crystal & space group & case & theory & result & lab value \\
\hline
silver(I) selenide (Ag2Se) & Pnma & - & r2SCAN & volume 20.4 Å³ per atom & Ag2Se (P212121): volume 19.80 Å³/atom (diffraction) \\
lanthanum hafnium oxide (La2Hf2O7) & C2/m & - & PBEsol & bulk modulus 108 GPa & - \\
Al2InP2As & I-4m2 & -3.6% uniaxial strain parallel to [110] & PET-OMAD-S (machine-learned potential) & mean lattice thermal conductivity at 300 K 23.43 W/(m K); lattice thermal conductivity across the c axis at 300 K 26.70 W/(m K); mean lattice thermal conductivity at 300 K with a single isotope of each element 23.48 W/(m K) & - \\
platinum diantimonide (PtSb2) & Fm-3m & - & rMS-RPBEl & density of states within about 0.2 eV of the Fermi level 0.320 states/eV per atom & - \\